Calculated properties

compound	space group	measured	functional	remark	result
Cr1 Cs2 F5	P4/mmm	-	HSE06	-	mean atomic volume 22.1 Å3/atom
Ba4 Cd1 P4 Zn1	Cm	-	DD-RSH-CAM with spin-orbit coupling	-	theoretical band gap E_g 1.26 eV
K2Na(OH)3·6H2O	Cmm2	-	r²SCAN+rVV10	-	net magnetic moment μ 0.00 μB/atom
Al1 Gd1 Ge1 H1	P3m1	-	r²SCAN	-	maximum local magnetic moment 6.94 μ_B; saturation magnetic polarisation J_s 0.00 T; Fermi-level spin polarization magnitude 0.0 %; energy advantage of parallel spin alignment over the best alternative arrangement -35 meV per magnetic atom
Ag1 Ir1 O3	Fd-3m	-	r²SCAN	-	net magnetic moment μ 0.00 μB/atom
Co2 Fe2 O11 Sr5	C2/m	-	r²SCAN+U	-	maximum local magnetic moment 3.72 μ_B; saturation magnetic polarisation J_s 0.00 T; energy advantage of parallel spin alignment over the best alternative arrangement -266 meV per magnetic atom
RbBF4	P42/nmc	-	r²SCAN	-	r2SCAN high-frequency relative permittivity 1.79
Co1 Hf4 P1	I422	-	r²SCAN	-	density 12.51 g/cm³; energy above the lowest-energy combination of other phases 57 meV/atom; cohesive energy 6.25 eV atom⁻¹; DOS at E_F 0.98 per eV per atom
B1 Ca1 F5	I-4m2	-	HSE06	-	mean atomic volume 14.8 Å3/atom
Cs1 Fe2 Na1 S4	P2_1	-	r²SCAN	-	mean atomic volume 25.4 Å3/atom
Ruddlesden-Popper K3Zn2F7	-	-	r²SCAN+rVV10	-	bulk modulus B 67 GPa
Cl6 I1 Se6 W1	P-1	-	r²SCAN+rVV10	the magnetic order is undecided	net magnetic moment μ 0.00 μB/atom
Cs2 I3	P4/mmm	-	r²SCAN+rVV10	-	density 4.33 g/cm³; energy above the lowest-energy combination of other phases 42 meV/atom; cohesive energy 2.60 eV atom⁻¹
YFO	Pnma	volume 11.19 Å³/atom (diffraction)	r²SCAN+rVV10	-	mean atomic volume 12.4 Å3/atom
delafossite copper scandium oxide	R-3m	optical gap 3.88 eV (3-layer polytype, powder, UV-vis absorption spectra)	HSE06	-	theoretical band gap E_g 3.60 eV
Fe2 O6 Tc1 Zn1	R3	-	r²SCAN	-	net magnetic moment μ 0.20 μB/atom